DFT results

Zr2Pd3Au2 [C2/m] | r²SCAN | nearest-neighbour Zr–Pd distance 2.77 Å | nearest-neighbour spacing d(Au–Au) 2.84 Å
Y2Fe5B4 [Fmmm] | r²SCAN | bulk modulus K 161 GPa
Rb2Se3 [Cmc21] | r2SCAN+rVV10 | formation energy relative to the convex hull 0.0 meV/atom | cohesive energy 2.92 eV atom⁻¹ | density 4.10 g/cm3
Mg3Cd(CO3)4 [R32] | r²SCAN | energy spacing of the two uppermost valence bands 0.09 eV
ordered InTe0.5Se0.5 [P-6m2] | HSE | computed smallest direct gap 0.70 eV | bandgap calculated with spin–orbit coupling (SOC) 0.58 eV | computed SOC-corrected minimum direct gap 0.58 eV
KMnBrCl2 [P4/mmm] | r2SCAN+U+rVV10 shifted to the HSE06 gap | refractive index extrapolated to infinite wavelength 1.78 | ε_inf 3.16 | refractive index at a wavelength of 589 nm 1.81 | long-wavelength birefringence 0.032 | double refraction for 589 nm light 0.038 | νd 32
Mg3PtIn3Ge2 [P-62m] | r²SCAN | lightness (L*) 82 | color coordinate a* 4 | b* -2 | C* value in CIELAB color space 4
MgSnAsP [I212121] | r2SCAN+rVV10 shifted to the HSE06 gap | refractive index extrapolated to infinite wavelength 2.97 | ε_inf 8.80 | refractive index at a wavelength of 589 nm 3.51 | long-wavelength birefringence 0.046 | double refraction for 589 nm light 0.070 | absorption threshold for vertical transitions at α = 1 μm⁻¹ 1.80 eV
Ba2OsO6 [Fm-3m] | r2SCAN + spin-orbit coupling | bandgap (r2SCAN, SOC included) 1.34 eV
C16H20ClNO2 [P-1] | r2SCAN+rVV10 | average electron effective mass 7.40 m_e
YHf2NiCu2Al3 [Amm2] | r²SCAN | elastic constant C11 169 GPa | elastic constant C12 95.0 GPa | elastic constant C13 111 GPa | elastic constant C22 201 GPa | elastic constant C23 71.4 GPa | elastic constant C33 194 GPa
Y2Ru3Zn [R-3m] | r²SCAN | shear modulus 43.1 GPa | Young's modulus of elasticity 118 GPa | Poisson's ratio 0.36 | density 8.51 g/cm3 | B 142 GPa | universal elastic anisotropy (AU) 0.64
RhPd8Au2 [C2/m] | r²SCAN | rhodium site moment 1.32 μ_B | gold site moment 0.09 μ_B
Nb3AsN [Cmcm] | r²SCAN | real part of the relative permittivity at 633 nm -2.7 | dielectric loss factor ε″ at 633 nm wavelength 21
BaTiS3 [Cmc21] | r2SCAN shifted to the HSE06 gap | refractive index extrapolated to infinite wavelength 2.97 | ε_inf 8.79 | refractive index at a wavelength of 589 nm 2.78 | long-wavelength birefringence 0.530 | double refraction for 589 nm light 0.603 | absorption threshold for vertical transitions at α = 1 μm⁻¹ 1.26 eV; vs measured: BaTiS3 (P63/mmc): refractive index = 2.61 (in the basal plane, polarised FTIR with ellipsometry); BaTiS3 (P63cm): size of the birefringence = 0.8 (at 4000 nm, polarised FTIR reflectance with ellipsometry)
Mg8In2Sb [C2/m] | r²SCAN | reflectivity for light of wavelength 450 nm 80 % | reflectivity for light of wavelength 550 nm 78 % | reflectivity for light of wavelength 633 nm 78 % | reflectivity for light of wavelength 650 nm 79 %